At the r²SCAN+U level, SrFe12O19 (P63/mmc) shows a nearest neighbours (Fe–O) of 1.86 Å and a nearest neighbours (Sr–O) of 2.81 Å.
According to r²SCAN+rVV10, BiInS (Pnma) has a mean Bader basin volume (Bi) of 35.3 Å³, a mean Bader basin volume (In) of 21.9 Å³ and a mean Bader basin volume (S) of 29.2 Å³.
According to DFT-r2SCAN, Ba3Pd20O40 (Cm) has a mean Bader basin volume (Ba) of 25.4 Å³, a mean Bader basin volume (Pd) of 11.3 Å³ and a mean Bader basin volume (O) of 11.7 Å³.
According to DFT-r2SCAN, CaMnCoP2 (I-4m2) has a site moments (Ca) of 0.03 μB, a site moments (Mn) of 2.81 μB, a site moments (Co) of -1.16 μB and a site moments (P) of -0.07 μB.
According to r²SCAN+U+rVV10, Cs6VCl8 (Fm-3m) has a magnetisation of 0.057 T.
According to DFT-r2SCAN, Y2Ru2Sn (C2/c) has a field gradient Vzz (Sn) of -14.2 ×10²¹ V/m² and a field gradient's asymmetry (Sn) of 0.06.
At the DFT-r2SCAN level, Rb2Np3RuO12 (R-3m) shows a nearest neighbours (Ru–O) of 1.96 Å, a nearest neighbours (Np–O) of 1.99 Å and a nearest neighbours (Rb–O) of 3.33 Å.
At the DFT-HSE06 level, Pr3ReO8 (P21/c) (remark: 4f levels left out) shows a computed least direct gap of 3.13 eV, a computed band gap with spin-orbit coupling of 3.01 eV and a computed least direct gap with spin-orbit coupling of 3.01 eV.
At the r²SCAN + spin-orbit coupling level, Li4BeH6 (Cc) shows a valence spin splitting of 0.00 meV and a conduction spin splitting of 0.00 meV.
According to r²SCAN+rVV10, AgReCl6 (C2/m) has a volume of 24 Å³ per atom.
At the r²SCAN shifted to the HSE06 gap level, SrCuScSe2S (Cmcm) shows a refractive index at 589 nm (along a) of 3.07, a refractive index at 589 nm (along b) of 2.86 and a refractive index at 589 nm (along c) of 2.97.
According to DFT-r2SCAN, SrAlSi (I41md) has a formation energy of -0.4 eV per atom.
According to r²SCAN+rVV10, Ba7At2Cl12 (P-6) has a formation energy of -2.9 eV per atom.
At the r²SCAN+rVV10 level, C3H5ClN2O (P21/c) shows a volume of 10 Å³ per atom. As measured, it has a volume of 10.48 Å³/atom (173 K, diffraction).
According to DFT-r2SCAN, La4Si7 (C2/m) has a formation energy of -0.7 eV per atom.
At the r²SCAN+rVV10 level, RbAgMg2Br6 (C2/c) shows an energy above hull of 107 meV/atom, a cohesive energy of 3.07 eV/atom and a density of 3.60 g/cm³.